Task: estimate the HSE06@PBE result for Ba2Sr2MoRuO8 in No. 5 (remark: doubtful: the step to a band edge, which was taken from another method's bands, may not hold here).
Answer: calculated max. energy gap near EF 1.240 eV and calculated gap between the highest occupied and lowest unoccupied levels 1.240 eV

Q: What does HSEsol give for B2PAs in No. 115?
A: The calculated max. energy gap near EF is 1.719 eV and the calculated gap between the highest occupied and lowest unoccupied levels is 1.719 eV.

In the lab, Hf0.5Ti0.5O2 (orthorhombic, Pbcn) shows an optical gap of 3.42 eV (film, as deposited, indirect allowed transition, XPS Hf:Ti 0.48:0.52, optical absorption).
Q: What does B3LYP give for a neutral Hf-on-Ti antisite in ordered Hf0.5Ti0.5O2 in No. 119 (simulation box of 30 atoms)?
A: The calculated max. energy gap near EF is 4.332 eV and the calculated gap between the highest occupied and lowest unoccupied levels is 4.332 eV.

In experiments on W0.5Mo0.5SSe (alloy, P63/mmc), the optical gap is 1.74 eV (nanostructure, UV-Vis absorbance).
Q: What does DFT (LDA) give for ordered W0.5Mo0.5SSe in No. 160?
A: The calculated max. energy gap near EF is 0.685 eV and the calculated gap between the highest occupied and lowest unoccupied levels is 0.685 eV.

Measurements on Si3N4 (amorphous) find a band gap of 5.0 eV (stoichiometric).
Task: estimate the mBJ result for β-trisilicon tetranitride.
Answer: calculated max. energy gap near EF 5.757 eV and calculated gap between the highest occupied and lowest unoccupied levels 5.757 eV

As measured, undoped SrSi6N8 (Imm2) has a band gap of 3.6 eV (powder, diffuse reflectance edge).
Q: What does DFT-PBEsol give for C incorporated on the N sublattice (site 1 of 3) in SrSi6N8 in No. 44 (1 out of 16)?
A: The calculated max. energy gap near EF is 1.833 eV and the calculated gap between the highest occupied and lowest unoccupied levels is 0.620 eV.

Q: What does DFT-PBEsol give for a neutral O vacancy (site 1 of 3) in ordered Sn0.75Ge0.25O2 in No. 71 (simulation box of 24 atoms)?
A: The calculated max. energy gap near EF is 1.464 eV and the calculated gap between the highest occupied and lowest unoccupied levels is 1.464 eV.

Q: What does RPBE give for N incorporated on the O sublattice (next to 1 Al, 1 Cd and 2 In) in CdInAlO4 in No. 74 (1 out of 16) (remark: doubtful)?
A: The calculated max. energy gap near EF is 0.539 eV.

In experiments on undoped CuGaO2 (phase not stated), the optical gap is 3.6 eV (direct absorption edge, at F and L points).
Q: What does DFT-r2SCAN give for F incorporated on the O sublattice in 2H-copper(I) gallium oxide (1 out of 16)?
A: The calculated max. energy gap near EF is 0.838 eV and the calculated gap between the highest occupied and lowest unoccupied levels is 0.000 eV.

Q: What does rev-vdW-DF2 give for W2SSe3 in P3m1?
A: The calculated max. energy gap near EF is 0.887 eV and the calculated gap between the highest occupied and lowest unoccupied levels is 0.887 eV.

Task: estimate the DFT-HSE06 result for In substituting for Sn in ZrSnS2Se2 in P3m1 (1 in 4) (remark: doubtful).
Answer: calculated max. energy gap near EF 1.083 eV, net μ_spin per cell 0.000 μ_B and maximum local spin moment 0.000 μ_B

In the lab, undoped W0.5Mo0.5S2 (alloy, P63/mmc) shows a band gap of 1.4 eV (photoluminescence at ambient conditions).
Q: What does DFT-PBE give for I incorporated on the S sublattice (next to 3 W) in ordered W0.5Mo0.5S2 in No. 187 (1 out of 16)?
A: The calculated max. energy gap near EF is 0.515 eV and the calculated gap between the highest occupied and lowest unoccupied levels is 0.000 eV.

Task: estimate the DFT-PBE result for VCr2AlO6 in No. 146 (remark: not the ground state).
Answer: calculated max. energy gap near EF 0.659 eV and calculated gap between the highest occupied and lowest unoccupied levels 0.202 eV

Q: What does SCAN give for Sb incorporated on the Hf sublattice in SnHfO4 in No. 65 (1 out of 4)?
A: The calculated max. energy gap near EF is 1.956 eV and the calculated gap between the highest occupied and lowest unoccupied levels is 0.000 eV.

Task: estimate the r2SCANh result for B2AlN3 in No. 156.
Answer: calculated max. energy gap near EF 4.395 eV and calculated gap between the highest occupied and lowest unoccupied levels 4.395 eV

Q: What does DFT-PBE give for a neutral S interstitial in antifluorite Na2S in Fm-3m (48-atom cell)?
A: The calculated max. energy gap near EF is 1.990 eV and the calculated gap between the highest occupied and lowest unoccupied levels is 1.990 eV.

Task: estimate the DFT-HSE06 result for InGaAlAs3 in No. 44.
Answer: calculated max. energy gap near EF 1.181 eV and calculated gap between the highest occupied and lowest unoccupied levels 1.181 eV

In the lab, undoped ZrO2 (phase not stated) shows a band gap of 5.8 eV.
Task: estimate the DFT-HSE06 result for F substituting for O in ZrO2 in Ccce (under +1.5% of biaxial strain in the (110) plane, 25% F) (remark: doubtful: the moment doesn't fit the electron count, so bands are partly filled on this k-mesh).
Answer: calculated max. energy gap near EF 4.266 eV, calculated gap between the highest occupied and lowest unoccupied levels 0.000 eV, net μ_spin per cell 0.750 μ_B and maximum local spin moment 0.224 μ_B

Task: estimate the PBEsol0 result for a neutral O vacancy (site 4 of 6) in LaGd3O6 in Pm (30-atom cell).
Answer: calculated max. energy gap near EF 3.259 eV, calculated gap between the highest occupied and lowest unoccupied levels 2.237 eV, net μ_spin per cell 63 μ_B and maximum local spin moment 6.860 μ_B

Experimentally, undoped BaSnO3 (perovskite, Pm-3m) has a band gap of 3.0 eV (approximate).
Task: estimate the DFT-PBEsol result for Fe incorporated on the Sn sublattice in cubic perovskite barium metastannate (x_Fe = 14.3%).
Answer: calculated max. energy gap near EF 0.444 eV and calculated gap between the highest occupied and lowest unoccupied levels 0.000 eV

Experimentally, GaSe (P-6m2) has a band gap of 2.03 eV (300 K, quoted from Bube 1960).
Q: What does PBE+D3(BJ) give for 2H ε-gallium monoselenide?
A: The calculated max. energy gap near EF is 0.804 eV and the calculated gap between the highest occupied and lowest unoccupied levels is 0.804 eV.

Task: estimate the r2SCAN+D3(BJ)-ATM result for a neutral N vacancy (site 8 of 8) in ordered In0.125Ga0.75Al0.125N in No. 6 (simulation box of 32 atoms).
Answer: calculated max. energy gap near EF 1.840 eV and calculated gap between the highest occupied and lowest unoccupied levels 0.000 eV

Task: estimate the DFT-PBEsol result for Ba2CuScO4 in P4/mmm.
Answer: calculated max. energy gap near EF 1.990 eV and calculated gap between the highest occupied and lowest unoccupied levels 1.990 eV

Experimentally, unstrained CuGa0.5Al0.5O2 (alloy, R-3m) has a band gap of 2.84 eV (optical absorption).
Q: What does r2SCANh give for ordered CuGa0.5Al0.5O2 in No. 164 (-3% biaxial strain in the (0001) plane)?
A: The calculated max. energy gap near EF is 2.652 eV and the calculated gap between the highest occupied and lowest unoccupied levels is 2.652 eV.